Calculated properties

## B1 AlN, +2% uniaxial deformation along [111]
PBEsol results
volume per atom: 8.5 Å3/atom
measured: unstrained AlN (P63mc): volume 10.43 Å³/atom (diffraction)

## Ca5Mn4CO13 in Pm
PBE+U results
volume per atom: 12.3 Å3/atom